V3Mo, thin (100)-oriented layer, approximately 9 Å thick, {100} in cubic notation, with niobium replacing the outermost vanadium
functional: HSE06
calculated band-gap energy: 0.0 eV

NaCr3O8 [C2/m], P substituting for O (site 3 of 3), 1 in 24
functional: HISS
calculated max. energy gap near EF: 2.304 eV
calculated energy gap between occupied and unoccupied states: 2.304 eV
net magnetic moment of the simulation cell (spin only): 10 μ_B
largest local spin magnetic moment μ_spin: 2.618 μ_B

Fe11Si5 [Pm-3m, No. 221]
functional: PBEsol+DMFT
long-time d-shell moment in the paramagnet (maximum over sites): 2.371 μ_B
maximum instantaneous local moment of a d shell: 2.627 μ_B

ordered In0.75Al0.25As0.5Sb0.5 [Cm, No. 8], point defect Se_Sb (site 1 of 4), on 1 of 8 sublattice sites
functional: PBEsol
remark: doubtful
substitution energy: -0.5 eV

ordered Rb0.5K0.5ScS2 [P-6m2, No. 187], neutral point defect Va_S (site 1 of 2), periodic cell with 32 atoms
functional: mBEEF
net magnetic moment of the simulation cell (spin only): 0.000 μ_B
largest local spin magnetic moment μ_spin: 0.000 μ_B

FeVO4 [I-4m2, No. 119]
functional: HSEsol
calculated max. energy gap near EF: 3.788 eV
calculated energy gap between occupied and unoccupied states: 3.788 eV
largest local spin magnetic moment μ_spin: 3.920 μ_B
experiment: FeVO4 (P-1): ordered moment 4.51 μB (for Fe, the largest of three sites, along the ellipse's major axis, at 2 K, by neutron diffraction); FeVO4 (phase I, P-1): band gap 2.1 eV

KCd2F5 [Immm, No. 71]
functional: r²SCAN
average volume per atom: 15 Å³ per atom

Zr3V2C5 [R-3m, No. 166], neutral point defect Va_C (next to 6 V), 40-atom cell, chemical potentials of the pure elements
functional: WC
remark: doubtful: it includes the strain energy of another functional's geometry
formation energy E_f: -0.2 eV

LaSnBi2 [P4/mmm]
functional: HSE06
electronic DOS in a window of about ±0.4 eV centered on the Fermi energy: 0.544 states/eV per atom

SrInAlTe4 [P4/nbm], (100) surface, 8.2 Å film
functional: HSE06
electron affinity: 3.8 eV

Zr2AgSe4 [I41/amd, No. 141]
functional: HSE06
electronic DOS in a window of about ±0.4 eV centered on the Fermi energy: 0.374 states/eV per atom

In3GaAl2N6 [C2, No. 5]
functional: PBEsol
bulk modulus: 163 GPa

Ta4Cr (100) [I4/m, No. 87], 7.2 Å thin film
functional: HSE06
calculated band-gap energy: 0.0 eV

BaNiO3 [P63mc], Ir substituting for Ni, 1 in 6
functional: PBEsol
net magnetic moment of the simulation cell (spin only): 1 μ_B
largest local spin magnetic moment μ_spin: 0.519 μ_B

PtIn [Pm-3m, No. 221]
functional: HSE06
calculated band-gap energy: 0.0 eV

Ba3SrNb2O9 [P-3m1, No. 164], point defect Hf_Nb, on 1 of 4 sublattice sites
functional: r²SCAN
net magnetic moment of the simulation cell (spin only): 1 μ_B
largest local spin magnetic moment μ_spin: 0.298 μ_B

Mn2PdNi3 [P2/m, No. 10]
functional: PBEsol
remark: doubtful: it relaxed to a cell whose proportions differ from the given one's by over 8%
net spin moment: 1.4 μ_B/atom

ordered Zn0.8Cd0.2S0.6Se0.4 [Immm, No. 71]
functional: MACE-MPA-0 (machine-learned potential)
formation energy: -0.5 eV per atom

CoPt4Cu5 [P-1, No. 2]
functional: r²SCAN+rVV10
net spin moment: 0.3 μ_B/atom

CaAu2AgZn2 [P-3m1, No. 164], point defect Li_Zn, on 1 of 12 sublattice sites
functional: r²SCAN
substitution energy: -0.2 eV

La2Ti13Se12 [P1], close pair
functional: r²SCAN
minimum La–La separation: 3.059 Å

ZrTiSn2Te8 [Cm]
functional: r²SCAN+rVV10
mass density: 6.177 g/cm^3
average nearest-neighbour interatomic distance: 2.821 Å
cell length a: 16.38 Å
unit cell dimension b: 4.031 Å
unit-cell parameter c: 11.38 Å
conventional unit cell angle β: 90.32 deg

AgAuGa2Se4 [I-4, No. 82], point defect Si_Ga (site 1 of 2), on 1 of 10 sublattice sites
functional: HSE06
substitution energy: 2.0 eV

LiCdBO3 (110) [P-1, No. 2], 4.4 Å thin film
functional: r²SCAN
electron affinity: 2.6 eV